Simulation summary

formula; symmetry; functional; Debye temperature [K]; measured
chalcopyrite zinc tin diarsenide; -; r2SCAN0; 299; Debye temperature 271 K (chalcopyrite, calorimetric, 0 K value, low-temperature specific heat)
Ba2Cl2Cu3O4; I4/mmm, no. 139; r2SCAN0; 313; -
Ca2CuO3; Immm; HSE06+D3; 605; Debye temperature 521 K (single crystal, calorimetric, heat capacity)
berthierite (FeS4Sb2); -; r2SCAN0; 242; Debye temperature 247 K (orthorhombic berthierite, ceramic, calorimetric, heat capacity below 6 K)